{"compound": "CdHgZn2Te4", "space_group": "#156", "method": "Stillinger-Weber (force field)", "lowest zone-center optical phonon frequency (negative if imaginary) [cm-1]": 32.23}
{"compound": "Co3Ni2Ag", "space_group": "P-3m1", "system": "on the lattice of Co3Ni2Cu", "method": "rev-vdW-DF2", "DOS within ~0.2 eV of EF [states/eV per atom]": 1.072, "spin polarization ratio near the Fermi energy [%]": -70.00, "largest atomic spin magnetic moment [Bohr magnetons]": 1.607}
{"compound": "InS", "system": "2D sheet, on the lattice of InSe", "method": "DFT-PBE", "EA [eV]": 5.1}
{"compound": "TiNi15Al4", "space_group": "P4/mmm", "system": "-0.75% biaxial strain in the (110) plane", "method": "EAM (force field)", "strain energy [meV/atom]": 0.936, "average in-plane stress (σxx + σyy)/2 (tensile > 0) [GPa]": -1.675}
{"compound": "Mg2PdZn", "space_group": "#123", "system": "+1% uniaxial strain along [001]", "method": "PET-OMat-S (machine-learned potential)", "cell volume per atom [Å³/atom]": 17}
{"compound": "SnSi11", "space_group": "#8", "system": "at 6 GPa", "method": "DFT (r2SCAN)", "a [Å]": 10.63, "unit-cell parameter b [Å]": 3.804, "unit-cell edge length c [Å]": 12.73, "ρ [g/cm³]": 2.759, "average nearest-neighbor distance [Å]": 2.307, "min. Sn–1NN distance [Å]": 2.476}
{"compound": "ZrW4Ti3Si8", "space_group": "Pm", "system": "-0.75% uniaxial strain along [100]", "method": "DFT-PBE", "cell volume per atom [Å³/atom]": 15}
{"compound": "Si2GeO6", "space_group": "C222", "system": "+2.4% uniaxial strain along [100], other dimensions held", "method": "DFT-PBEsol", "uniaxial stress (+ tensile, − compressive) [GPa]": 4.507}
{"compound": "α-cristobalite SiO2", "space_group": "P41212", "lab value": "a = 4.97, c = 6.93 Å (low cristobalite), density = 2.3 g/cm³ (cristobalite, tetragonal)", "method": "DFT-PBEsol", "a [Å]": 5.046, "unit-cell edge length c [Å]": 7.036, "ρ [g/cm³]": 2.227, "average nearest-neighbor distance [Å]": 1.620, "min. O–1NN distance [Å]": 1.620, "longest O bond length in the first coordination shell [Å]": 1.620}
{"compound": "Nb2Mo2SSe7", "space_group": "P3m1", "system": "+0.8% uniaxial strain along [1-100]", "method": "GFN1-xTB (tight binding)", "calculated band gap [eV]": 0.0}
{"compound": "CdBiO2Cl", "space_group": "#11", "method": "PBE+D3(BJ)", "min. Cl–1NN distance [Å]": 2.536, "longest Cl bond length in the first coordination shell [Å]": 2.536}
{"compound": "MgTiGeO5", "space_group": "#38", "system": "+2.4% biaxial strain in the (010) plane, other dimensions held", "method": "DFT-PBEsol", "calculated minimum direct band gap [eV]": 2.687}
{"compound": "SiC", "space_group": "#187", "method": "DFT-PBE", "DOS within ~0.2 eV of EF [states/eV per atom]": 0.286, "average Fermi velocity [10⁵ m/s]": 10.74, "ΔE relative to P63mc [meV/atom]": 1303}
{"compound": "FePS3", "space_group": "#12", "system": "+0.75% biaxial strain in the (001) plane", "method": "DFT (LDA)", "magnetization M [μB/atom]": 0.8}
{"compound": "Na4AsI", "space_group": "I4/mmm", "method": "DFT (LDA)", "cell volume per atom [Å³/atom]": 29}
{"compound": "InGaAs2", "space_group": "#156", "lab value": "Ga0.5In0.5As (alloy, F-43m): band gap = 0.75 eV", "method": "LAK", "calculated band gap [eV]": 0.2}
{"compound": "Mo2SSe2Te", "space_group": "P3m1", "system": "+1.5% biaxial strain in the (0001) plane", "method": "GW (G0W0@LDA)", "remark": "doubtful", "calculated minimum direct band gap [eV]": 1.691}
{"compound": "AuAg3In2", "space_group": "P-6m2", "system": "at 4 GPa", "method": "DFT-PBE", "calculated band gap [eV]": 0.0}
{"compound": "Mg2Zn2SSe3", "space_group": "#156", "method": "DFT-PBEsol", "a [Å]": 4.039, "unit-cell edge length c [Å]": 13.23, "ρ [g/cm³]": 3.984, "average nearest-neighbor distance [Å]": 2.438, "min. Zn–1NN distance [Å]": 2.323, "longest Zn bond length in the first coordination shell [Å]": 2.465}
{"compound": "InGa3SeS3", "space_group": "#156", "system": "+1.6% biaxial strain in the (0001) plane, other dimensions held", "method": "GW (G0W0@PBE)", "calculated minimum direct band gap [eV]": 1.694}
{"compound": "MgZn3Se4", "space_group": "#156", "system": "on the lattice of MgZn3S4", "method": "DFT-PBEsol", "calculated minimum direct band gap [eV]": 2.004}
{"compound": "TiCoNiGa", "space_group": "P4mm", "system": "on the lattice of TiCoNiAl", "method": "DFT-PBE", "average nearest-neighbor distance [Å]": 2.531, "mean distance d_avg of the 14 nearest atoms from the Ga site [Å]": 2.727}
{"compound": "PdPtGeSi", "space_group": "Pm", "system": "-1.2% uniaxial strain along [001]", "method": "DFT-PBE", "calculated band gap [eV]": 0.0}
{"compound": "MgHfO3", "space_group": "#161", "method": "MACE-MPA-0 (machine-learned potential)", "cell volume per atom [Å³/atom]": 12}
{"compound": "monoclinic HfO2", "system": "-1% uniaxial strain along [001]", "lab value": "unstrained HfO2 (monoclinic, P21/c): smallest direct gap = 5.61 eV (powder, 300 K, diffuse reflectance)", "method": "HSE06@PBE", "calculated minimum direct band gap [eV]": 6.014}
{"compound": "Sr2NbSnO6", "space_group": "P4/mmm", "system": "at 12 GPa", "method": "PET-OMat-S (machine-learned potential)", "cell volume per atom [Å³/atom]": 13}
{"compound": "CdZn4Se5", "space_group": "#119", "method": "PBE+D3", "harmonic mean of the directional hole effective masses [m0]": 0.213}
{"compound": "zinc-blende HfN", "method": "DFT-PBEsol", "DOS within ~0.2 eV of EF [states/eV per atom]": 0.320, "average Fermi velocity [10⁵ m/s]": 7.445}
{"compound": "SiHfCN", "space_group": "#8", "method": "PET-MAD-S 1.6 (machine-learned potential)", "cell volume per atom [Å³/atom]": 11}
{"compound": "MnAu2", "space_group": "#139", "system": "at 10 GPa", "lab value": "MnAu2 (tetragonal, I4/mmm) at ambient pressure: ordered moment = 3.04 μB (for Mn, 290 K)", "method": "DFT (r2SCAN)", "DOS within ~0.2 eV of EF [states/eV per atom]": 0.262, "average Fermi velocity [10⁵ m/s]": 9.692, "spin polarization ratio near the Fermi energy [%]": 2.81, "largest atomic spin magnetic moment [Bohr magnetons]": 3.938}
{"compound": "ScAlN2", "space_group": "#8", "system": "-3% uniaxial strain along [001]", "method": "PET-OMat-S (machine-learned potential)", "cell volume per atom [Å³/atom]": 12}
{"compound": "Ta3VSe10", "space_group": "#25", "method": "DFT-PBE", "DOS within ~0.4 eV of EF [states/eV per atom]": 0.537, "spin polarization ratio near the Fermi energy [%]": 28.26, "largest atomic spin magnetic moment [Bohr magnetons]": 1.316}